DFT results

formula & space group & case & method & remark & result & observed \\
\hline
TaAs & Fm-3m & - & r2SCAN & - & density of states within about 0.2 eV of the Fermi energy 0.786 states/eV per atom; average v$_{F}$ 6.339 10⁵ m/s; shear modulus (VRH average) 57.08 GPa; VRH Young's modulus 153.6 GPa; structural energy difference relative to the I41md form 593.6 meV/atom; ν (Hill average) 0.346 & - \\
SiGe & P3m1, No. 156 & +2% (10$\bar{1}$0) biaxial strain & Tersoff (force field) & - & lowest zone-centre optic mode frequency (negative when imaginary) 103.4 1/cm & - \\
orthorhombic tridymite (SiO$_{2}$) & C222$_{1}$, No. 20 & uniaxially strained by +1.5% along [100], zero transverse strain & HSE06@PBE & - & computed band gap 7.3 eV & unstrained SiO2 (phase not stated): band gap 9.0 eV (300 K) \\
Sn2C3Si3 & P3m1 & - & optB86b-vdW & - & computed band gap 0.0 eV & - \\
Au$_{2}$Cu$_{2}$InBi & I4mm, No. 107 & - & revTPSS & - & density of states within about 0.2 eV of the Fermi energy 0.341 states/eV per atom & - \\
α-AlAsO$_{4}$ & - & keeping the AlPO$_{4}$ lattice & HSE06@PBE & - & computed band gap 6.1 eV & - \\
Hf$_{2}$ZrSiO$_{8}$ & I$\bar{4}$m2, No. 119 & - & r2SCAN & doubtful: it includes the strain energy of another functional's geometry & formation energy -3.5 eV/atom & - \\
zinc-blende CdO & - & +2% (110) biaxial strain & LDA & - & E(ε) − E(0) 4.439 meV/atom; mean in-plane normal stress in the tension-positive convention 2.334 GPa & - \\
YSc3GaN5 & R3m & - & PBE & doubtful & low-frequency dielectric constant 64 & - \\
rock-salt CsI & - & - & PBEsol & without LO-TO splitting & highest optical phonon frequency at Γ 62 1/cm & CsI (Pm-3m): highest zone-centre phonon 63.7 cm⁻¹ (give or take 1.7) \\
4H-SiC & P6$_{3}$mc, No. 186 & +1.6% (11$\bar{2}$0) biaxial strain & EDIP (force field) & - & E(ε) − E(0) 8.033 meV/atom; mean in-plane normal stress in the tension-positive convention 7.610 GPa & - \\
NbZn$_{3}$ & Pm$\bar{3}$m, No. 221 & keeping the MnZn$_{3}$ lattice & MACE-MPA-0 (machine-learned potential) & - & incompressibility 225 GPa & - \\
scheelite-type SrMoO$_{4}$ & I4$_{1}$/a, No. 88 & +1.5% shear deformation between [001] and [110] & HSEsol & - & computed lowest direct band-gap energy E$_{dir}$ 5.141 eV & - \\
hcp Ru & P63/mmc & +0.75% biaxial strain in the (10-10) plane & PET-OMAD-S (machine-learned potential) & - & volume 13 Å^3/atom & unstrained Ru (P63/mmc): volume 13.57 Å³/atom (diffraction) \\
Cd3S2Se & P3m1 & -3% biaxial strain in the (0001) plane & GW (G₀W₀@PBE) & - & computed band gap 1.2 eV & - \\
HfZrO$_{4}$ & P$\bar{4}$m2, No. 115 & -3% (001) biaxial strain & PBEsol & without LO-TO splitting & highest optical phonon frequency at Γ 718 1/cm & - \\
Pb2HfTiO6 & P4/mmm & - & PBEsol & without LO-TO splitting & highest optical phonon frequency at Γ 748 1/cm & - \\
Sb$_{2}$SeTe$_{2}$ & - & nanosheet & PBE & doubtful & ionization potential 5.0 eV & - \\
Sn3GeSSe7 & - & sheet, -1% biaxial strain in its plane & PBE & - & reciprocal of the direction-averaged inverse hole effective mass 0.361 m_e; E(ε) − E(0) 2.158 meV/atom; mean in-plane 2D stress (positive = tensile) -0.831 N/m & - \\
VTaGe$_{4}$ & Pmc2$_{1}$, No. 26 & - & r2SCAN & - & crystal density 9.022 g/cm3; ⟨d$_{NN}$⟩ 2.590 Å; cell length a 3.452 Å; b 8.730 Å; c lattice constant 6.382 Å; mean bond length between the Ta site and its 9 nearest neighbours 2.741 Å & - \\
NbHfPb2O6 & P4/mmm & - & LDA & - & density of states within about 0.2 eV of the Fermi energy 0.382 states/eV per atom & - \\
Ti$_{7}$Nb$_{2}$ & P$\bar{6}$m2, No. 187 & +0.8% strain applied along the [0001] axis & PBE & - & average strain perpendicular to the loading direction -0.189 % & - \\
Ca$_{2}$SrSnF$_{8}$ & P4mm, No. 99 & - & PBE+D3(BJ) & - & crystal density 3.927 g/cm3; ⟨d$_{NN}$⟩ 2.251 Å; cell length a 4.420 Å; c lattice constant 9.492 Å; mean bond length between the Sr site and its 5 nearest neighbours 2.333 Å & - \\
CdHg3STe3 & Pmm2 & - & PET-MAD-S 1.6 (machine-learned potential) & - & volume 33 Å^3/atom & - \\